DFT results

According to DFT-HSE06, Ta2W2Cu (I4/mmm) has a V/N of 16.0 Å³ per atom.

At the DFT-HSE06 level, Sc6CoNi3Zn2 (I4mm) (+0.8% biaxial strain in the (001) plane) shows a density of states within about 0.4 eV of the Fermi energy of 0.492 states/eV per atom, a strain-induced change in total energy of 1.269 meV/atom and an average in-plane normal stress (+ tensile, − compressive) of 1.575 GPa.

At the SevenNet-l3i5 (machine-learned potential) level, Bi2Al5AsSe3 (Pmm2, orthorhombic) shows a transverse wave speed cT in a polycrystalline solid of 1.610 km/s and a θD from the mean sound velocity of 173.0 K.

According to r²SCAN+D3(BJ), rhombohedral AlBiO3 (R3c, rhombohedral) (shear strain of +6.75% between the [1-100] and [11-20] directions) (remark: without LO-TO splitting) has a highest optical phonon frequency at Γ of 755 cm^-1.

According to DFT-PBEsol, YCaC4 (Cmmm, orthorhombic) (uniaxially strained by +2% along [001]) has a density of states within about 0.2 eV of the Fermi energy of 0.152 states/eV per atom, a strain-induced change in total energy of 2.821 meV/atom and an axial stress under uniaxial loading (tensile positive) of 3.056 GPa.

At the BEEF-vdW level, ZrCaB4 (P6/mmm, hexagonal) shows a lowest Γ-point phonon frequency excluding acoustic modes (imaginary reported as negative) of 194.2 cm^-1.

At the mBJ level, Mg2Be2OTe3 (P-4m2, tetragonal) shows an average electron effective mass of 0.37 m_0.

At the DFT-r2SCAN level, rhombohedral antimony (R-3m, rhombohedral) (ε_biax = +1% in the (11-20) plane) shows a V/N of 32.1 Å³ per atom. When unstrained Sb (R-3m) is measured, the volume is 29.96 Å³/atom (4 K, diffraction).

According to DFT (LDA), Zr3IrCuNiAl3 (P-6) has a density of states within about 0.2 eV of the Fermi energy of 0.377 states/eV per atom.

At the r²SCAN+D3(BJ) level, PtS2Cl2 (C2/m, monoclinic) (+2.4% [010] uniaxial strain, lateral dimensions fixed) shows a lowest Γ-point phonon frequency excluding acoustic modes (imaginary reported as negative) of 100.6 cm^-1.

At the DFT-PBEsol level, WBaF6 (Fm-3m, cubic) (uniaxially strained by +1% along [001]) (remark: doubtful: the average over energy may be far from the value at the Fermi level itself, and can even change the other way) shows a density of states within about 0.2 eV of the Fermi energy of 1.925 states/eV per atom.

At the AM05 level, Lu2SrS2H4 (I4/mmm, tetragonal) shows a V/N of 14.2 Å³ per atom.

At the DFT-r2SCAN level, Cs2ScAlTe4 (C2) (+1% biaxial strain in the (001) plane) shows a V/N of 44.6 Å³ per atom.

At the r²SCAN+SOC level, Ga2WTi5 (I4/mmm, tetragonal) shows a ΔHf of -0.30 eV/atom.

According to DFT (LDA), TiGeO4 (I-4m2, tetragonal) (ε_biax = +1% in the (001) plane) has a strain-induced change in total energy of 2.046 meV/atom and an average in-plane normal stress (+ tensile, − compressive) of 2.938 GPa.

At the DFT-r2SCAN level, PtIr (P4/nmm, tetragonal) shows a single-crystal elastic constant C13 of 234.0 GPa, a single-crystal elastic constant C33 of 444.3 GPa, a single-crystal elastic constant C44 of 127.0 GPa, a VRH Poisson's ratio of 0.317, a polycrystalline P-wave velocity of 4.749 km/s and a transverse wave speed cT in a polycrystalline solid of 2.457 km/s.

At the DFT-HSE06 level, TiWHf2Si4 (Pmm2, orthorhombic) (in the unit cell of Nb2WTiSi4) shows a density of states within about 0.2 eV of the Fermi energy of 0.467 states/eV per atom.

According to DFT-r2SCAN, ordered In0.25Al0.75P (I-42m, tetragonal) has a ΔHf of -0.65 eV/atom.

At the PET-OMat-S (machine-learned potential) level, AgCuMgSiSe4 (I-4) shows a V/N of 24.0 Å³ per atom.

At the PET-OMat-S (machine-learned potential) level, CsNaCdSe2 (I-4m2) shows a ΔHf of -0.98 eV/atom.

According to vdW-DF2, BiSc3SeTe5 (Cm, monoclinic) (ε_biax = +2% in the (100) plane) has a V/N of 34.9 Å³ per atom.

At the PBEsol+DMFT level, CrNb3C4 (Pm-3m, cubic) shows a largest lasting magnetic moment of any d shell in the paramagnetic regime of 1.720 Bohr magnetons and a largest instantaneous d-shell magnetic moment of 2.479 Bohr magnetons.

According to DFT-PBEsol, ordered Ga0.75Al0.25P0.25As0.75 (Pmm2, orthorhombic) (+1.5% [010] uniaxial strain, lateral dimensions fixed) (remark: doubtful) has an average high-frequency dielectric constant of 12.15 and an isotropically averaged refractive index n(λ → ∞) of 3.486.

According to PET-OMAD-S (machine-learned potential), SnAgCa2 (P4/mmm, tetragonal) has a bulk modulus B of 39 GPa.